Compound, Symmetry, System, measured, Theory, Remark, Result
Li2CdSiS4, I-4, -, -, DFT (PBE), -, elastic stiffness constant C33 57.19 GPa; elastic stiffness constant C44 26.69 GPa; hole effective mass (harmonic mean over directions) 1.448 mₑ
LaPtAl3, I4mm, -, -, DFT (PBE), -, elastic stiffness constant C33 151.3 GPa; elastic stiffness constant C44 47.61 GPa; Poisson's ratio (Voigt–Reuss–Hill average) 0.294; longitudinal acoustic velocity (polycrystalline average) 4.744 km s⁻¹; polycrystalline transverse sound velocity 2.563 km s⁻¹; Debye temperature derived from elastic moduli 310.6 K
Pb2MgSeTe2, P3m1, at 3 GPa, -, r²SCAN+D3(BJ), -, elastic stiffness constant C33 92.84 GPa; elastic stiffness constant C44 46.75 GPa; Poisson's ratio (Voigt–Reuss–Hill average) 0.297; longitudinal acoustic velocity (polycrystalline average) 3.683 km s⁻¹; polycrystalline transverse sound velocity 1.978 km s⁻¹; Debye temperature derived from elastic moduli 216.9 K
SnSi2, I-4m2, using the GeSi2 cell parameters, -, DFT (PBEsol), -, elastic stiffness constant C33 162.5 GPa; elastic stiffness constant C44 43.08 GPa; Poisson's ratio (Voigt–Reuss–Hill average) 0.379; longitudinal acoustic velocity (polycrystalline average) 6.250 km s⁻¹; polycrystalline transverse sound velocity 2.764 km s⁻¹; Debye temperature derived from elastic moduli 337.5 K
Mo2S3Se, P3m1, -, -, GFN1-xTB (tight binding), doubtful: it relaxed to a cell whose proportions differ from the given one's by over 8%, elastic stiffness constant C33 78.62 GPa; elastic stiffness constant C44 6.80 GPa; Poisson's ratio (Voigt–Reuss–Hill average) 0.297
KBa4Bi3O, I4/mcm, -, -, r²SCAN+D3(BJ)-ATM, -, elastic stiffness constant C33 47.29 GPa; elastic stiffness constant C44 19.59 GPa; Poisson's ratio (Voigt–Reuss–Hill average) 0.226; longitudinal acoustic velocity (polycrystalline average) 2.891 km s⁻¹; polycrystalline transverse sound velocity 1.720 km s⁻¹; Debye temperature derived from elastic moduli 169.1 K
LiBiO3, R-3c, -, -, PBE+D3, -, elastic stiffness constant C33 135.3 GPa; elastic stiffness constant C44 66.26 GPa; Poisson's ratio (Voigt–Reuss–Hill average) 0.271; longitudinal acoustic velocity (polycrystalline average) 4.962 km s⁻¹; polycrystalline transverse sound velocity 2.782 km s⁻¹; Debye temperature derived from elastic moduli 396.4 K
t-Se, -, -, "C33 83.6 GPa (at room temperature, on a single crystal), C44 14.9 GPa (hexagonal, single crystal, 300 K), Poisson's ratio 0.27 (trigonal, isotropic value calculated from elastic data)", rev-vdW-DF2, -, elastic stiffness constant C33 89.71 GPa; elastic stiffness constant C44 30.75 GPa; Poisson's ratio (Voigt–Reuss–Hill average) 0.232
TiSi3C4, P3m1, -, -, DFT (PBE), -, elastic stiffness constant C33 438.1 GPa; elastic stiffness constant C44 45.90 GPa; hole effective mass (harmonic mean over directions) 0.719 mₑ
1T-PtSe2, P-3m1, -, "PtSe2 (layered, P-3m1): C33 31.8 GPa (film, low-frequency Raman and coherent phonon spectroscopy)", optB88-vdW, -, elastic stiffness constant C33 33.18 GPa; elastic stiffness constant C44 24.73 GPa
RbGeBr2I, P4/mmm, -, -, PBE+D3(BJ), -, elastic stiffness constant C33 54.04 GPa; elastic stiffness constant C44 8.14 GPa
wurtzite CuCl, P6_3mc, -, "CuCl (F-43m): Debye temperature 180.4 K (from elastic constants); CuCl (zincblende, F-43m): Poisson's ratio 0.396 (Hill average from single-crystal stiffnesses, ultrasonic pulse), longitudinal speed of sound 3.512 km/s (Hill average from single-crystal stiffnesses, ultrasonic pulse), transverse speed of sound 1.456 km/s (Hill average from single-crystal stiffnesses, ultrasonic pulse)", GFN1-xTB (tight binding), -, elastic stiffness constant C33 87.25 GPa; elastic stiffness constant C44 10.57 GPa; Poisson's ratio (Voigt–Reuss–Hill average) 0.403; longitudinal acoustic velocity (polycrystalline average) 4.388 km s⁻¹; polycrystalline transverse sound velocity 1.770 km s⁻¹; Debye temperature derived from elastic moduli 216.6 K
Ga3As2Sb, P3m1, using the In3As2Sb cell parameters, -, DFT (r2SCAN), -, elastic stiffness constant C33 60.25 GPa; elastic stiffness constant C44 26.32 GPa; Poisson's ratio (Voigt–Reuss–Hill average) 0.004; longitudinal acoustic velocity (polycrystalline average) 3.572 km s⁻¹; polycrystalline transverse sound velocity 2.521 km s⁻¹; Debye temperature derived from elastic moduli 259.9 K
α-Al2O3, R-3c, -, "C33 498 GPa (trigonal, single crystal, 298 K, adiabatic), C44 147 GPa (trigonal, single crystal, 298 K, adiabatic)", DFT (r2SCAN), -, elastic stiffness constant C33 504.8 GPa; elastic stiffness constant C44 150.0 GPa
ordered Cd0.5Hg0.5S, P-4m2, -, -, DFT (PBE), -, elastic stiffness constant C33 64.11 GPa; elastic stiffness constant C44 24.73 GPa; Poisson's ratio (Voigt–Reuss–Hill average) 0.357; longitudinal acoustic velocity (polycrystalline average) 3.551 km s⁻¹; polycrystalline transverse sound velocity 1.675 km s⁻¹; Debye temperature derived from elastic moduli 188.3 K
SrBa2F6, P-3m1, -, -, DFT (PBEsol), -, elastic stiffness constant C33 102.4 GPa; elastic stiffness constant C44 28.70 GPa; Poisson's ratio (Voigt–Reuss–Hill average) 0.315; longitudinal acoustic velocity (polycrystalline average) 4.562 km s⁻¹; polycrystalline transverse sound velocity 2.371 km s⁻¹; Debye temperature derived from elastic moduli 300.6 K
2H-NbTe2, -, -, -, r²SCAN+D3(BJ), -, elastic stiffness constant C33 51.55 GPa; elastic stiffness constant C44 9.77 GPa; Poisson's ratio (Voigt–Reuss–Hill average) 0.264
bulk Janus 3R-MoSSe, -, -, -, PBE+D3(BJ), -, elastic stiffness constant C33 60.85 GPa; elastic stiffness constant C44 25.16 GPa; Poisson's ratio (Voigt–Reuss–Hill average) 0.202
Li8TiO6, P6_3cm, -, -, DFT (r2SCAN), -, elastic stiffness constant C33 136.5 GPa; elastic stiffness constant C44 63.50 GPa; Poisson's ratio (Voigt–Reuss–Hill average) 0.227; longitudinal acoustic velocity (polycrystalline average) 7.995 km s⁻¹; polycrystalline transverse sound velocity 4.752 km s⁻¹; Debye temperature derived from elastic moduli 741.3 K
YScAlN3, P3m1, -, -, DFT (PBEsol), -, elastic stiffness constant C33 428.9 GPa; elastic stiffness constant C44 124.9 GPa; Poisson's ratio (Voigt–Reuss–Hill average) 0.248; longitudinal acoustic velocity (polycrystalline average) 8.570 km s⁻¹; polycrystalline transverse sound velocity 4.960 km s⁻¹; Debye temperature derived from elastic moduli 731.6 K
ScInAl2N4, I-4, -, -, DFT (PBE), -, elastic stiffness constant C33 195.6 GPa; elastic stiffness constant C44 109.0 GPa; Poisson's ratio (Voigt–Reuss–Hill average) 0.304; longitudinal acoustic velocity (polycrystalline average) 7.617 km s⁻¹; polycrystalline transverse sound velocity 4.039 km s⁻¹; Debye temperature derived from elastic moduli 575.0 K
2H-CuGaO2, -, -, -, vdW-DF2, -, elastic stiffness constant C33 362.0 GPa; elastic stiffness constant C44 24.01 GPa; Poisson's ratio (Voigt–Reuss–Hill average) 0.324; longitudinal acoustic velocity (polycrystalline average) 5.716 km s⁻¹; polycrystalline transverse sound velocity 2.917 km s⁻¹; Debye temperature derived from elastic moduli 420.4 K
wurtzite CdS, P63mc, -, "C33 91.83 GPa (wurtzite, single crystal, 300 K, adiabatic), C44 14.9 GPa (hexagonal, single crystal, constant electric field), Poisson's ratio 0.38, longitudinal speed of sound 4.5 km/s (single crystal, 300 K, piezoelectrically active mode), transverse speed of sound 1.8 km/s (300 K), Debye temperature 215 K (from elastic constants, low-temperature limit, T = 0)", DFT (PBE), -, elastic stiffness constant C33 86.07 GPa; elastic stiffness constant C44 14.94 GPa; Poisson's ratio (Voigt–Reuss–Hill average) 0.356; longitudinal acoustic velocity (polycrystalline average) 4.095 km s⁻¹; polycrystalline transverse sound velocity 1.937 km s⁻¹; Debye temperature derived from elastic moduli 218.3 K
chalcopyrite CuGaTe2, I-42d, -, "longitudinal speed of sound 3.985 km/s (polycrystal, ultrasonic pulse-echo), transverse speed of sound 2.115 km/s (polycrystal, ultrasonic pulse-echo), Debye temperature 226.2 K (extrapolated to 0 K)", DFT (PBEsol), -, elastic stiffness constant C33 79.10 GPa; elastic stiffness constant C44 35.77 GPa; Poisson's ratio (Voigt–Reuss–Hill average) 0.294; longitudinal acoustic velocity (polycrystalline average) 3.909 km s⁻¹; polycrystalline transverse sound velocity 2.110 km s⁻¹; Debye temperature derived from elastic moduli 234.4 K